Computed values

sillimanite (Al2SiO5) (Pnma, orthorhombic), +1.6% biaxial strain parallel to (100) by DFT (r2SCAN) → longest Al–neighbour distance in the first coordination sphere 1.945 Å, strain along the (100) plane normal -1.606 %
Fe3Co2Pd5 (C2/m, monoclinic), +0.8% biaxial strain parallel to (100) by DFT-LDA → total magnetic moment per atom 1.4 μ_B/atom
Ni3Fe (Pmmn, orthorhombic) by DFT (r2SCAN) (remark: doubtful: it includes the strain energy of another functional's geometry) → ΔHf -0.1 eV per atom
Cs2HfBr3I3 (R3m, rhombohedral) by SevenNet-l3i5 (machine-learned potential) → minimum optical phonon frequency ω_min at the Γ point (imaginary modes negative) 15.11 1/cm
W2Mo (P-3m1, trigonal) by revPBE → electronic density of states near the Fermi level (within about 0.2 eV) 0.495 states/eV per atom, average band velocity magnitude at EF 7.902 10⁵ m/s
Mg4STe3 (P-4m2, tetragonal), +1.5% biaxial strain parallel to (001) by DFT (PBE) → volume per atom 31 Å³/atom
SnGeSe2 (R-3m) by DFT (PBE) → lattice parameter a 4.134 Å, cell length c 20.34 Å, D_calc 5.781 g/cc, mean nearest-neighbour (NN) spacing 2.894 Å
TaNbCN (P3m1, trigonal), uniaxial strain ∥ [0001]: -2.4% by SCAN → electronic density of states near the Fermi level (within about 0.2 eV) 0.463 states/eV per atom, average band velocity magnitude at EF 4.062 10⁵ m/s
W3MoCrN5 (P3m1), +1% uniaxial strain along [0001] by LAK (remark: doubtful) → total magnetic moment per atom 0.2 μ_B/atom
Si2CO2 (I-4m2, tetragonal) by MACE-MPA-0+D3(BJ) (machine-learned potential) (remark: doubtful: it relaxed to a cell whose proportions differ from the given one's by over 8%) → ΔHf -1.6 eV per atom
SrSnO3 (strontium stannate) (Imma, orthorhombic) by LAK → calculated band gap Eg 2.7 eV; vs measured: SrSnO3 (Pnma): band gap = 3.9 eV (powder, 295 K, UV-Vis-NIR reflectance)
rock-salt titanium mononitride, ε = +2% along [001], all other strain components zero by DFT (PBEsol) (remark: without LO-TO splitting) → highest optical phonon frequency at Γ 531 1/cm
TiTa2NbO8 (Pmmm) by PET-OMat-S (machine-learned potential) → G_Hill 104.1 GPa, VRH-averaged elastic modulus E 269.3 GPa, Poisson's ratio νH in the Hill approximation 0.294, polycrystalline longitudinal sound velocity 6.958 km/s, transverse acoustic velocity vT in polycrystalline form 3.760 km/s, Debye temperature (elastic) 547.9 K
TaNbP2 (Imm2, orthorhombic) by PET-MAD-S 1.6 (machine-learned potential) → G_Hill 97.83 GPa, VRH-averaged elastic modulus E 246.4 GPa, Poisson's ratio νH in the Hill approximation 0.259, polycrystalline longitudinal sound velocity 5.849 km/s, transverse acoustic velocity vT in polycrystalline form 3.335 km/s, Debye temperature (elastic) 439.3 K
Pb2HfZrO6 (Fm-3m, cubic) by DFT (PBEsol) → ΔHf -2.6 eV per atom
AuIn (P-3m1, trigonal) by DFT (PBE) (remark: doubtful) → average band velocity magnitude at EF 8.582 10⁵ m/s
ZrSiN2O (Cm, monoclinic) by DFT (PBE) → electron band mass 1.27 m₀
Sc2GaBiO6 (Cm, monoclinic) by DFT (PBEsol) → calculated band gap Eg 2.1 eV
ε-zirconium dihydride (I4/mmm, tetragonal) by DFT (r2SCAN) → Debye temperature (elastic) 354.6 K
HfZrSe4, 2D sheet, uniaxial strain of -1.2% in the sheet plane, transverse to the shortest primitive vector by DFT (PBEsol) → lattice parameter a 3.738 Å, unit-cell edge length b 6.366 Å, mean nearest-neighbour (NN) spacing 2.654 Å, distance between the outermost atomic planes 3.171 Å, shortest center-to-vertex distance in the Hf coordination polyhedron 2.647 Å, longest Hf–neighbour distance in the first coordination sphere 2.660 Å
SrAl2HfO6 (R32, rhombohedral), pressure: 3 GPa by DFT (r2SCAN) → volume per atom 10 Å³/atom
Li2ZnCdP2 (P-4m2, tetragonal) by DFT (PBE) → volume per atom 17 Å³/atom
Cd2Zn (I4/mmm, tetragonal) by DFT (PBE) → D_calc 7.959 g/cc, mean nearest-neighbour (NN) spacing 2.969 Å, lattice parameter a 3.067 Å, cell length c 12.87 Å, mean distance between the cadmium site and the 12 closest atoms 3.086 Å
Ta4Nb3C7 (R3m), +2% biaxial strain in the (0001) plane by PET-OMat-S (machine-learned potential) → ΔE vs. the undeformed cell 13.70 meV per atom, average in-plane stress (tensile positive) 9.668 GPa
GeSiO4 (Imm2, orthorhombic) by DFT (PBEsol) → ΔHf -2.1 eV per atom
CaIn2Se4 (I-42m) by DFT (PBEsol) (remark: doubtful: it includes the strain energy of another functional's geometry) → ΔHf -0.8 eV per atom
MgCr4O8 (R-3m, rhombohedral) by DFT (PBEsol) → volume per atom 10 Å³/atom
RuSbAs (Pmn21, orthorhombic) by DFT (PBE) → minimum optical phonon frequency ω_min at the Γ point (imaginary modes negative) 93.35 1/cm
In4C2Ge (R3m), at 3 GPa by DFT (r2SCAN) → volume per atom 20 Å³/atom
AgCu2Sn (Pm, monoclinic) by DFT (r2SCAN) → shortest center-to-vertex distance in the Cu coordination polyhedron 2.632 Å, longest Cu–neighbour distance in the first coordination sphere 3.237 Å
Be (P63/mmc) by PW91 → calculated band gap Eg 0.0 eV; vs measured: band gap = 0 eV (a metal, no gap)
Fe3NiB2 (Fmm2) by DFT-LDA → total magnetic moment per atom 0.7 μ_B/atom